First-principles data

formula & theory & remark & highest zone-center phonon [cm-1] & lab value \\
\hline
CuAu-ordered CuGaS$_{2}$ & DFT (LDA) & without LO-TO splitting & 353 & CuGaS2 (chalcopyrite, I-42d): highest zone-centre phonon 372 cm⁻¹ (Raman spectroscopy) \\